DFT-LDA gives As on the O site (As(O)) in orthorhombic Ca3SiO (Imma, #74) (1 in 6) a computed widest gap near the Fermi level of 0.223 eV and a computed gap between filled and empty levels of 0.000 eV. Measurements on undoped Ca3SiO (Imma) find a band gap of 0.87 eV (powder, diffuse reflectance).